Q: What does revPBE give for the (111) surface of CoCu3 (space group Pm-3m) (6.1 Å film)?
A: The work function is 4.15 eV.

Task: estimate the PET-OMat-S (machine-learned potential) result for the (100) surface of YRh2Ge2 (space group I4/mmm) (8.2 Å film).
Answer: specific surface energy 1.51 J m⁻²

Task: estimate the GGA-PBEsol result for the ordered AlP0.2As0.8 (100) surface (space group No. 82) (13.4 Å film).
Answer: E_vac − E_VBM 4.83 eV

Q: What does r²SCAN+D3(BJ)-ATM give for a freestanding sheet of HAlSO?
A: The electron affinity (EA) is 1.82 eV.

Task: estimate the PET-OMAD-S (machine-learned potential) result for A15 Nb3Sn (space group Pm-3n).
Answer: volume per atom 18.2 Å³ per atom
Measurements on it find a volume of 18.42 Å³/atom (diffraction).

Task: estimate the r²SCAN result for the B20 cobalt monogermanide (001) surface (7.0 Å film).
Answer: average nearest-neighbour interatomic distance 2.331 angstrom, vertical distance between the film's topmost and bottommost nuclei 5.438 angstrom and closest atom–atom distance 2.299 angstrom

Q: What does GGA-PBEsol give for the Sc2CS (11-20) surface (space group No. 156) (5.6 Å film)?
A: The average nearest-neighbour interatomic distance is 2.147 angstrom, the vertical distance between the film's topmost and bottommost nuclei is 4.306 angstrom and the closest atom–atom distance is 1.971 angstrom.

Q: What does GGA-PBE give for a neutral oxygen interstitial defect (O_{i}) in Cu3Se2 (space group No. 8) (30-atom cell)?
A: The average DOS within approximately ±0.4 eV of the Fermi level is 0.547 states/eV per atom.

Task: estimate the GGA-PBE result for Al2Ga2N2AsP (space group No. 3).
Answer: formation energy from the elements -0.39 eV atom⁻¹

Task: estimate the DFT-LDA result for the (100) surface of alpha-cristobalite SiO2 (space group P43212) (10.2 Å film) (remark: doubtful: it includes the strain energy of another functional's geometry).
Answer: specific surface energy 2.15 J m⁻²
Experimentally, SiO2 (amorphous) has a mean surface energy of 0.26 J/m² (siloxane (Si-O-Si) surface).

Task: estimate the PBE+D3(BJ) result for TiS2 (space group P-3m1) (remark: doubtful).
Answer: average DOS within approximately ±0.2 eV of the Fermi level 0.179 states/eV per atom

Q: What does GGA-PBE give for the Al3Cu2 (10-10) surface (space group No. 164) (7.2 Å film)?
A: The calculated VBM–CBM gap is 0.00 eV.

Task: estimate the GGA-PBEsol result for substitutional tellurium on the arsenic site (Te_{As}) in CuPt-ordered GaP0.5As0.5 (space group No. 160) (1 in 7).
Answer: lattice parameter a 3.957 angstrom, cell parameter along the c axis 19.42 angstrom, mean dopant-site bond length (CN = 4) 2.665 angstrom and relative change in mean atomic volume 2.826 %

Q: What does PBE+D3(BJ)+SOC give for a freestanding sheet of GaSBr (space group No. 59) (2 layers)?
A: The E_vac − E_VBM is 6.39 eV.

Q: What does MACE-MPA-0 (machine-learned potential) give for substitutional zirconium on the titanium site (Zr_{Ti}) (3-fold site) in titanium aluminum carbide 312 MAX phase (1 in 24)?
A: The energy of substitution is 0.49 eV.

Task: estimate the r²SCAN result for substitutional tellurium on the chlorine site (Te_{Cl}) in cesium silver antimony chloride (Cs2AgSbCl6) (space group No. 139) (1 in 18).
Answer: calculated largest spacing between adjacent energy levels near the Fermi level 1.218 eV and calculated HOMO-LUMO energy gap ΔE_HL 0.000 eV

Q: What does DFT-LDA give for Nb3Zr2SiCN3 (space group No. 8)?
A: The average DOS within approximately ±0.4 eV of the Fermi level is 0.380 states/eV per atom.

Q: What does GGA-PBE give for the Li2BaGeS4 (100) surface (space group No. 121) (6.7 Å film)?
A: The E_vac − E_VBM is 6.14 eV.

Q: What does r²SCAN give for the (0001) surface of lonsdaleite (C) (space group P63/mmc) (6.2 Å film, hydrogen-capped)?
A: The slab thickness between the outermost non-H nuclei is 4.648 angstrom and the shortest distance between non-H atoms is 1.527 angstrom.

Q: What does GGA-PBE give for the (11-20) surface of Ga2Al2C3 (space group R-3m) (8.4 Å film)?
A: The average nearest-neighbour interatomic distance is 1.982 angstrom, the vertical distance between the film's topmost and bottommost nuclei is 6.963 angstrom and the closest atom–atom distance is 1.952 angstrom.

Task: estimate the PBE+D3(BJ) result for antimony selenide (Sb2Se3) (space group No. 62).
Answer: lattice parameter a 11.68 angstrom, b-axis length 3.987 angstrom, cell parameter along the c axis 11.32 angstrom, density 6.052 g/cm3, average nearest-neighbour interatomic distance 2.691 angstrom and average distance from Se to the nearest atom 2.698 angstrom
As measured, it has a = 11.775, b = 3.975, c = 11.626 Å (orthorhombic, 300 K, Pnma setting, powder XRD, on the paper's own axes) and a density of 5.81 g/cm³ (orthorhombic).

Task: estimate the PBE+D3 result for a freestanding sheet of beta-lead(II) oxide (1 layer).
Answer: effective mass of electrons 0.37 m_0

Task: estimate the SevenNet-l3i5 (machine-learned potential) result for the (100) surface of TiFeB2 (space group Pmn21) (9.1 Å film) (remark: not the ground state).
Answer: specific surface energy 2.79 J m⁻²

Task: estimate the GGA-PBEsol result for the (110) surface of LiMg2Pt (space group Fm-3m) (4.5 Å film).
Answer: specific surface energy 1.03 J m⁻²